wulfenite (MoPbO4), pH: 5 9, window: concentration by a Pourbaix diagram (r²SCAN+U, with tabulated energies of ions and oxides) -> largest driving force to decompose in water from pH 5 to 9 and from 0.6 to 1 V 0.00 eV per atom, largest share of its atoms other than O and H that dissolve or leave as gas from pH 5 to 9 and from 0.6 to 1 V 0.0 %, volume of the solids with oxygen that it turns into where it is least stable from pH 5 to 9 and from 0.6 to 1 V, over its own 0.0, log10 of its highest solubility in mol/kg from pH 5 to 9 and from 0.6 to 1 V -7.5
cerussite (PbCO3) (Pnma, no. 62), pH: 5 9, window: concentration by a Pourbaix diagram (r²SCAN, with tabulated energies of ions and oxides) -> largest driving force to decompose in water from pH 5 to 9 and from 0.6 to 1 V 0.03 eV per atom, largest share of its atoms other than O and H that dissolve or leave as gas from pH 5 to 9 and from 0.6 to 1 V 100 %, volume of the solids with oxygen that it turns into where it is least stable from pH 5 to 9 and from 0.6 to 1 V, over its own 0.0, log10 of its highest solubility in mol/kg from pH 5 to 9 and from 0.6 to 1 V -4.5